Computed values

When auricupride (AuCu$_3$) is calculated with EAM (force field), the atomic volume is 13.0 Å3/atom. In experiments on it, the volume is 13.08 Å³/atom (diffraction).
We ran rVV10 on C7H7N5O2S in P-1 and found that its atomic volume is 10.4 Å3/atom. As measured, it has a volume of 10.99 Å³/atom (296 K, diffraction).
We ran HSE06 on ordered Mo$_{0.5}$W$_{0.5}$Al$_5$ in No. 149 and found that its atomic volume is 15.2 Å3/atom.
We ran CHGNet 0.3.0 (machine-learned potential) on Y5LiIn4 in P4/mmm (remark: doubtful: it relaxed to a cell whose proportions differ from the given one's by over 8%) and found that its atomic volume is 26.5 Å3/atom.
When GaAs$_5$ in No. 9 (P = 8 GPa) is calculated with optB88-vdW, the atomic volume is 20.2 Å3/atom.
We ran PBEsol on Ca2ZrTiO6 in P4/mmm and found that its atomic volume is 12.6 Å3/atom.
When ordered Cd$_{0.8}$Hg$_{0.2}$O in No. 12 is calculated with PBEsol, the atomic volume is 13.3 Å3/atom.
When Ti2NbNi3Cu3Al3 in Imm2 is calculated with r2SCAN, the atomic volume is 13.1 Å3/atom.